When Li$_2$Ga$_7$ intermetallic (space group Cm, no. 8) is calculated with DFT (r2SCAN), the cell volume per atom is 18.8 A^3/atom.
When Mn5ZnGa4 (space group P4/mmm) is calculated with DFT (r2SCAN), the cell volume per atom is 14.1 A^3/atom.
When SnMo6Se8 (space group R-3) is calculated with DFT (r2SCAN), the cell volume per atom is 21.3 A^3/atom.
When the terbium selenide Tb$_2$Se$_3$ (space group Pnma, no. 62) is calculated with HSE06+D3, the cell volume per atom is 23.4 A^3/atom.
When CaGeTe2 (space group R-3m) is calculated with DFT (r2SCAN), the cell volume per atom is 29.9 A^3/atom.
When the hafnium zinc germanide HfZnGe$_2$ (space group P4/nmm, no. 129) is calculated with DFT (r2SCAN), the cell volume per atom is 16.9 A^3/atom.
We ran r2SCAN+rVV10 on YAlSe3 (space group Ama2) and found that its cell volume per atom is 28.8 A^3/atom.
When half-Heusler RuTaSb is calculated with r2SCAN+rVV10, the cell volume per atom is 19.3 A^3/atom.
We ran DFT (r2SCAN) on orthorhombic VYO$_3$ and found that its cell volume per atom is 11.2 A^3/atom. Experiment gives it a volume of 11.14 Å³/atom (diffraction).
When SrPd4Si (space group Pnma) is calculated with DFT (r2SCAN), the cell volume per atom is 18.4 A^3/atom.
We ran DFT (r2SCAN) on CsCl-type CoSi (space group Pm-3m) and found that its cell volume per atom is 10.6 A^3/atom.
When ordered Sr$_{0.5}$Ca$_{0.5}$CO$_3$ (space group Pmc2$_1$, no. 26) is calculated with DFT (r2SCAN), the cell volume per atom is 12.1 A^3/atom. In the lab, Sr0.5Ca0.5CO3 (Pmc21) shows a volume of 12.24 Å³/atom (diffraction).